compound	symmetry	system	functional	remark	result	expt.
SnSi8C	R3m	-0.8% uniaxial strain along [11-20]	DFT-r2SCAN	-	a 3.785 Å; c lattice constant 47.05 Å; theoretical density 3.050 g cm⁻³; mean nearest-neighbour distance 2.248 Å; shortest Sn–X distance (X in the first shell) 2.480 Å; distance from Sn to its farthest first-shell neighbor 2.581 Å	-
Cu₂Ba₂PSbF₂	#99	-	OFR2	doubtful: it includes the strain energy of another functional's geometry	enthalpy of formation -1.78 eV/atom	-
LiC₂Se₂	#12	-	GW (G₀W₀@r²SCAN)	-	computed minimum direct energy gap 1.848 eV	-
HgZnBeSe₃	#8	-	TM	-	harmonic mean of the directional hole effective masses 0.280 m_0	-
In₃KI₄	#65	-	DFT-PBEsol	without LO-TO splitting	ω_max(Γ) 115 cm^-1	-
NbMg₂O₃	#164	-	rSCAN	-	enthalpy of formation -2.67 eV/atom	-
InS	Pnnm	+3.38% shear strain between [010] and [100]	DFT (LDA)	doubtful: it relaxed to a cell whose proportions differ from the given one's by over 8%	computed band gap 0.68 eV	unstrained InS (Pnnm): band gap = 1.9 eV (single crystal, 300 K, optical measurements)
Hf2STe3	C2/m	-	rev-vdW-DF2	-	average DOS within approximately ±0.4 eV of the Fermi level 0.245 states/eV per atom	-
Fe5Pt4	I4/mmm	spins ferromagnetic	DFT-PBEsol	-	net spin moment 1.67 μB/atom	-
SiSn	F-43m	+1.5% biaxial strain in the (111) plane, other dimensions held	DFT-PBEsol	doubtful: the gap is so narrow that the bands may be inverted	electron effective mass 0.12 m_0	-
chalcopyrite magnesium silicon arsenide	-	sheared by +2.25% between the [100] and [001] axes	DFT-PBEsol	-	strong-absorption onset (α = 10 μm⁻¹) 2.143 eV; 589 nm reflectivity 40.59 %; n at 589 nm 4.480; optical constant k at λ = 589 nm 0.367; n at 193 nm 1.262; optical constant k at λ = 193 nm 2.528	-
LaGeTe3	P-31m	-	rev-vdW-DF2	-	electron effective mass 0.46 m_0	-